DFT results

We ran DFT (PBEsol) on GaIn₂Sb₃ (#8) and found that its mean atomic volume is 32.5 A^3/atom.
When CoH₆InV₂ (#38) is calculated with DFT (PBE), the mean atomic volume is 8.0 A^3/atom.
We ran PET-OMAD-S (machine-learned potential) on Ca4NSbBr2 (I-4m2) (at 4 GPa) and found that its mean atomic volume is 23.6 A^3/atom.
When theta-Al2O3 (C2/m) (-1.5% biaxial strain in the (001) plane) is calculated with SevenNet-l3i5 (machine-learned potential), the mean atomic volume is 9.4 A^3/atom. Measurements on unstrained Al2O3 (C2/m) find a volume of 9.37 Å³/atom (diffraction).